Calculated properties

[hybrid DFT (HSE06)] mercury indium selenide (space group I-42m): calculated minimum direct energy gap = 1.37 eV; vs measured: HgIn2Se4 (I-4): band gap 1.58 eV (experimental column of Table 2)
[DFT (r2SCAN)] Na₁₂BeTe₃F₈ (space group I-43m): calculated minimum direct energy gap = 3.22 eV